| Formula | Space group | System | lab value | Theory | Remark | Result |
|---|---|---|---|---|---|---|
| rock-salt hafnium nitride | Fm-3m | - | C44 = 150 GPa (295 K, neutron scattering), Poisson's ratio = 0.25 (cubic), Debye temperature = 291 K (NaCl type, 298 K, diffraction, X-ray Debye-Waller factors) | DFT (PBE) | - | elastic modulus C44 119.0 GPa; ν_VRH 0.255; longitudinal sound velocity vl (polycrystalline) 5.937 km s⁻¹; transverse sound velocity vt of the polycrystalline aggregate 3.406 km s⁻¹; θD from elastic constants 495.2 K |
| La2YAlO6 | P3m1 | - | - | HSE06@PBE | - | calculated minimum direct band gap 4.163 eV |
| ScGaO3 | R32 | - | - | DFT (r2SCAN) | doubtful | mh* (harmonic average over directions) 1.447 mₑ |
| ordered GaAs0.8Sb0.2 | R3m | -2% biaxial strain in the (10-10) plane | - | DFT (PBE) | - | E(ε) − E(0) 7.989 meV/atom; mean in-plane stress σ∥ (positive = tensile) -2.541 GPa |
| ScInAl2N4 | P3m1 | -1% biaxial strain in the (10-10) plane | - | GW (G₀W₀@PBE) | - | calculated minimum direct band gap 2.559 eV |
| ordered Mo0.5W0.5S2 | P-6m2 | +0.5% biaxial strain in the (0001) plane | unstrained Mo0.5W0.5S2 (alloy, P63/mmc): band gap = 1.4 eV (photoluminescence at ambient conditions) | DFT (PBEsol) | - | calculated bandgap energy 0.76 eV |
| TiMo5 | P4/mmm | - | - | EAM (force field) | - | volume per atom 15.8 Å³/atom |
| InBN2 | P-6m2 | - | - | vdW-DF | doubtful: it relaxed to a cell whose proportions differ from the given one's by over 8% | electronic DOS in a window of about ±0.2 eV centered on the Fermi energy 0.116 states/eV per atom |
| TiSiC2 | P-4m2 | - | - | r²SCAN+rVV10 | - | calculated minimum direct band gap 0.803 eV |
| PdCo3Si4 | Pm | - | - | PET-OMat-S (machine-learned potential) | - | volume per atom 12.6 Å³/atom |
| Bi2Sb4Se2Te7 | Cm | - | - | PBE+D3(BJ) | - | a-axis lattice constant 22.13 angstrom; unit cell dimension b 4.255 angstrom; c-axis lattice parameter 10.20 angstrom; density 6.971 g/cc; average distance from each atom to its closest neighbor 2.970 angstrom; interaxial angle β in the conventional cell 103.9 degrees |
| CdHgS2 | P-4m2 | - | - | DFT (PBEsol) | - | calculated bandgap energy 0.19 eV |
| Ga2AlN3 | P63mc | - | Ga2AlN3 (alloy, P63mc): band gap = 4.09 eV (film, photoluminescence peak) | HSE06@PBE | - | calculated bandgap energy 3.59 eV |
| Ti3Nb3Al2C4 | P3m1 | +1% biaxial strain in the (0001) plane | - | DFT (PBEsol) | - | calculated bandgap energy 0.00 eV |
| ordered Sn0.2Si0.8 | Cm | -2.4% biaxial strain in the (001) plane | - | HSEsol | - | calculated bandgap energy 0.17 eV |
| BaFe2HfO6 | P4/mmm | - | - | DFT (r2SCAN) | - | electronic DOS in a window of about ±0.2 eV centered on the Fermi energy 0.435 states/eV per atom; spin polarization around the Fermi energy -61.64 %; maximum local spin moment 3.193 μB |